With r2SCAN, we obtain for Lu2O2S (P6_3/mmc, No. 194) a softest optical mode frequency at q = 0 (negative if unstable) of 75.35 cm⁻¹, a κ_l,avg (300 K) of 16.07 W/(m K), an in-plane (⊥ c) lattice thermal conductivity at 300 K of 18.23 W/(m K), a phonon thermal conductivity along the c-axis at 300 K of 11.75 W/(m K) and an isotopically pure lattice thermal conductivity κ_pure at 300 K, averaged over x, y and z of 16.12 W/(m K).
Calculations on Y2ScInO (P4/mmm) with r2SCAN+D3(BJ)-ATM yield a density of electronic states g(E) within roughly 0.2 eV on either side of the Fermi level of 0.682 states/eV per atom.
With HSE06, we obtain for AlB2-type NbB2 (P6/mmm) (+0.8% biaxial strain in the (10-10) plane) a V/N of 9.2 Å^3/atom.
With HSE06, we obtain for Ta4Mo (R-3m, No. 166) a density of electronic states g(E) within roughly 0.2 eV on either side of the Fermi level of 0.835 states/eV per atom.
Calculations on MgHfN2 (R-3m) with HSE06 yield a unit-cell edge length a of 3.182 Å, a unit-cell edge length c of 15.34 Å, a ρ_calc of 8.552 g/cc and a mean nearest-neighbor separation of 2.219 Å.
With r2SCAN+rVV10, we obtain for YSc2Ni3 (P4/mmm, No. 123) a V/N of 16.5 Å^3/atom.
With r2SCAN+D3(BJ)+SOC, we obtain for Sr2ScAg3 (P4/mmm, No. 123) a calculated energy band gap of 0.00 eV.
Calculations on NaH3N3C3O3Cl (R3m, No. 160) with PBEsol yield a V/N of 13.8 Å^3/atom.
With PBEsol, we obtain for ZnInAlS4 (I-4, No. 82) (-1.5% biaxial strain in the (100) plane) (remark: without LO-TO splitting) a maximum zone-center phonon frequency (no LO-TO splitting) of 449 cm⁻¹.
Calculations on Ta2Ti3C2N3 (P-6m2, No. 187) with r2SCAN+D3(BJ) yield a V/N of 10.4 Å^3/atom.
Calculations on ordered CdS0.6Se0.4 (R-3m, No. 166) with r2SCAN yield a formation energy of -0.70 eV/atom.
With PBEsol, we obtain for Ga2AlB2As5 (R3m, No. 160) a bulk elastic modulus of 86 GPa.
Calculations on ordered Cs0.5Rb0.5AuTeSe2 (C2, No. 5) with PBEsol (remark: without LO-TO splitting) yield a maximum zone-center phonon frequency (no LO-TO splitting) of 230 cm⁻¹.
With PBEsol, we obtain for PdSO4 (C2/c, No. 15) a unit-cell edge length a of 7.286 Å, a b of 6.389 Å, a unit-cell edge length c of 7.567 Å, a ρ_calc of 3.898 g/cc, a mean nearest-neighbor separation of 1.577 Å and a conventional unit cell angle β of 101.6 °. Measurements on it find a = 7.84, b = 5.18, c = 7.91 Å (on the paper's own axes).
With HSE06+D3(BJ), we obtain for AuF2 (Cmce, No. 64) a density of electronic states g(E) within roughly 0.2 eV on either side of the Fermi level of 0.277 states/eV per atom.
With PBEsol, we obtain for LaPtSbO6 (P312, No. 149) (remark: doubtful) a conduction-band effective mass of 1.53 m₀.
With DD-r2SCANH, we obtain for scheelite-type CaMoO4 (I41/a) (+1% uniaxial strain along [001]) a calculated lowest direct bandgap of 6.108 eV. Measurements on unstrained CaMoO4 (tetragonal scheelite, I41/a) find a band gap of 3.79 eV (powder, UV-vis diffuse reflectance).
With PBEsol, we obtain for HoCo3B2 (P6/mmm) (+1.5% uniaxial strain along [11-20]) a net spin moment of 0.69 μB per atom. Measurements on unstrained HoCo3B2 (P6/mmm) find a saturation moment per atom of 1.627 μB (magnetization at 4.2 K up to 7 T).
With r2SCAN, we obtain for YAgSeS (P3m1) (+1% biaxial strain in the (0001) plane, other dimensions held) a mean nearest-neighbor separation of 2.651 Å, a smallest first-neighbour distance of selenium of 2.585 Å and a distance from Se to its farthest first-shell neighbor of 2.920 Å.
With r2SCAN-L, we obtain for TaMnCrS6 (Cm, No. 8) (remark: doubtful: it includes the strain energy of another functional's geometry) a TaMn2S6–TaCr2S6 mixing energy (C2/m endmembers as reference) of -33.32 meV/atom.
Calculations on Al7NP6 (I-4m2, No. 119) with evGW0@r2SCAN yield a calculated lowest direct bandgap of 2.469 eV.
Calculations on SrCuAgSnSSe3 (P1) with MACE-MPA-0 (machine-learned potential) yield a bulk elastic modulus of 29 GPa.
With r2SCAN, we obtain for NaNbS3 (Amm2) a softest optical mode frequency at q = 0 (negative if unstable) of -46.66 cm⁻¹.
With PET-OMAD-S (machine-learned potential), we obtain for AlB3N4 (P-43m, No. 215) (+1.5% uniaxial strain along [111]) a κ_l,avg (300 K) of 122.9 W/(m K), an in-plane (⊥ c) lattice thermal conductivity at 300 K of 126.6 W/(m K), a phonon thermal conductivity along the c-axis at 300 K of 115.4 W/(m K) and an isotopically pure lattice thermal conductivity κ_pure at 300 K, averaged over x, y and z of 129.5 W/(m K).
With PET-OMat-S (machine-learned potential), we obtain for Al3P2As (C222, No. 21) (remark: without LO-TO splitting) a maximum zone-center phonon frequency (no LO-TO splitting) of 431 cm⁻¹.
Calculations on Zr4AuCu (Cmmm, No. 65) with MACE-MPA-0 (machine-learned potential) yield a softest optical mode frequency at q = 0 (negative if unstable) of 41.44 cm⁻¹.
Calculations on Sr2AuAl (R3m, No. 160) with r2SCAN+rVV10 yield a density of electronic states g(E) within roughly 0.2 eV on either side of the Fermi level of 0.801 states/eV per atom and a Fermi-surface average of v_F of 3.957 10⁵ m/s.
Calculations on ordered CdS0.25Se0.5Te0.25 (P4mm, No. 99) with PET-MAD-S 1.6 (machine-learned potential) yield a softest optical mode frequency at q = 0 (negative if unstable) of 28.60 cm⁻¹.
Calculations on Zr3NiO (Cmcm, No. 63) with r2SCAN yield a formation energy of -1.41 eV/atom.
Calculations on Ni4Zn3Al (I4/mmm, No. 139) (at 5 GPa) with HSE06 yield a density of electronic states g(E) within roughly 0.2 eV on either side of the Fermi level of 0.265 states/eV per atom.
Calculations on Sn2PtS2Se4 (P3m1) with r2SCAN+rVV10 yield a bulk elastic modulus of 38 GPa.
With r2SCAN, we obtain for Mn2NiAl3 (P4/mmm, No. 123) (remark: doubtful) a shear modulus (VRH average) of 88.04 GPa, an E_VRH of 212.9 GPa, a C11 of 242.0 GPa, a C12 of 34.98 GPa, a C13 of 96.60 GPa and a C33 of 160.9 GPa.